Calculated properties

compound	space group	case	method	remark	result	experimental value
Sc5Al3N8	P2/m	Hg substituting for Al (site 1 of 2), 1 in 6	DD-RSH-CAM	-	calculated width of the largest electronic gap close to E_F 0.592 eV; calculated HOMO-LUMO gap 0.000 eV	-
Bi2Sb2S3Se3	-	neutral Se vacancy (next to 3 Bi and 2 Sb) in a sheet, 30-atom cell	GGA-PBEsol	doubtful: it relaxed to a cell whose proportions differ from the given one's by over 8%	calculated width of the largest electronic gap close to E_F 0.731 eV; calculated HOMO-LUMO gap 0.731 eV	-
RbTe	Pbam	Sr-on-Rb substitution (Sr_{Rb}), substitution level 1/16	HSE	doubtful: the cells may be in different spin or electronic states, so their differences needn't come from the stated change	calculated width of the largest electronic gap close to E_F 1.239 eV	-
GaLiSe4Zn2	I-42m	Al-on-Ga substitution (Al_{Ga}), substitution level 1/4	HSE	-	calculated width of the largest electronic gap close to E_F 2.772 eV; calculated HOMO-LUMO gap 2.772 eV	-
bismuth triselenide	R-3c	-	r²SCAN	-	calculated width of the largest electronic gap close to E_F 0.911 eV; calculated HOMO-LUMO gap 0.911 eV	Bi2Se3 (trigonal layered, R-3m): band gap = 0.2 eV (optical measurement)
BaH2Cu3V2O10	C2/m	-	r²SCAN0	not the ground state; doubtful	calculated width of the largest electronic gap close to E_F 4.478 eV	-
CdMgSe3Zn	Cm	neutral Se monovacancy (V_{Se}) (next to 1 Cd, 1 Mg and 2 Zn), cell size N_atoms = 36	GW (G0W0 from PBE)	-	calculated width of the largest electronic gap close to E_F 2.466 eV; calculated HOMO-LUMO gap 2.466 eV	-
ordered Cs0.5Rb0.5Li2Sb	Pmm2	neutral Rb interstitial (Rb_{i}), cell size N_atoms = 32	HISS	doubtful: the k-mesh, or the interpolation on it, may be too coarse	calculated width of the largest electronic gap close to E_F 1.214 eV; total spin magnetic moment of the cell 1 μ_B; highest spin moment of any atom 0.032 μ_B	-
B2PSb	R3m	-	HSE	-	calculated width of the largest electronic gap close to E_F 0.917 eV; calculated HOMO-LUMO gap 0.917 eV	-
FeO5PZn	P-1	neutral Fe monovacancy (V_{Fe}) (site 1 of 2), cell size N_atoms = 32	HISS	-	calculated width of the largest electronic gap close to E_F 2.256 eV; calculated HOMO-LUMO gap 2.256 eV; total spin magnetic moment of the cell 4 μ_B; highest spin moment of any atom 3.564 μ_B	-
ordered SnGe0.5Si1.5N4	R3m	Bi-on-Sn substitution (Bi_{Sn}) (4-fold site), substitution level 1/4	HSE	doubtful: the moment doesn't fit the electron count, so bands are partly filled on this k-mesh	calculated width of the largest electronic gap close to E_F 0.405 eV; calculated HOMO-LUMO gap 0.000 eV; total spin magnetic moment of the cell 0.750 μ_B; highest spin moment of any atom 0.243 μ_B	-
AlAs7Ga3In3	Cm	Zn-on-Ga substitution (Zn_{Ga}) (site 2 of 3), substitution level 1/9	HSE	-	calculated width of the largest electronic gap close to E_F 0.901 eV; calculated HOMO-LUMO gap 0.000 eV	-
Li3SSe3Ta	R3m	As-on-Se substitution (As_{Se}), substitution level 1/12	DD-r²SCANH	doubtful	calculated width of the largest electronic gap close to E_F 2.593 eV	-
Al5InN5P	Cm	-	HSE	-	calculated width of the largest electronic gap close to E_F 0.827 eV; calculated HOMO-LUMO gap 0.827 eV	-
scheelite-type LuVO4	I41/a	Se substituting for O, 12.5% Se	r²SCANh+SOC	-	calculated width of the largest electronic gap close to E_F 2.163 eV; calculated HOMO-LUMO gap 2.163 eV	undoped LuVO4 (I41/amd): band gap = 3.8 eV (single crystal)
Al5As7Ga2	Cm	neutral As interstitial (As_{i}), cell size N_atoms = 42	HSE	-	calculated width of the largest electronic gap close to E_F 1.159 eV; calculated HOMO-LUMO gap 1.159 eV; total spin magnetic moment of the cell 1 μ_B; highest spin moment of any atom 0.326 μ_B	-
Ag2Cl4Zn	I-4	Se-on-Cl substitution (Se_{Cl}), doped with 12.5% selenium	B1WC	doubtful: the cells may differ in a second way, such as a distortion that only some of them made, so their differences needn't come from the stated change	calculated width of the largest electronic gap close to E_F 1.548 eV; calculated HOMO-LUMO gap 1.233 eV; highest spin moment of any atom 0.434 μ_B	-
TeSe2	C2	Al substituting for Te, 1 in 8	HSE06+D3(BJ)	-	calculated width of the largest electronic gap close to E_F 0.576 eV; calculated HOMO-LUMO gap 0.000 eV	-
CuF6Sr2	Cmce	-	HSE	doubtful	calculated width of the largest electronic gap close to E_F 5.527 eV	-
ordered Rb0.5K1.5AuP	Pm	-	DD-r²SCANH	-	calculated width of the largest electronic gap close to E_F 1.964 eV; calculated HOMO-LUMO gap 1.964 eV	-
LaMg2N4Ta	Pmn21	As-on-N substitution (As_{N}) (site 1 of 3), substitution level 1/16	HSE	-	calculated width of the largest electronic gap close to E_F 3.172 eV; calculated HOMO-LUMO gap 3.172 eV	-
GaIn2P3	P-4m2	-	r²SCAN+D4	-	calculated width of the largest electronic gap close to E_F 1.323 eV; calculated HOMO-LUMO gap 1.323 eV	-
Li2HgSnTe4	I-42m	Au substituting for Hg, 1 in 4	DFT-LDA	-	calculated width of the largest electronic gap close to E_F 0.351 eV; calculated HOMO-LUMO gap 0.000 eV	-
LiPbRhZr	F-43m	Ge-on-Pb substitution (Ge_{Pb}), substitution level 1/8	AM05	-	calculated width of the largest electronic gap close to E_F 1.164 eV; calculated HOMO-LUMO gap 1.164 eV	-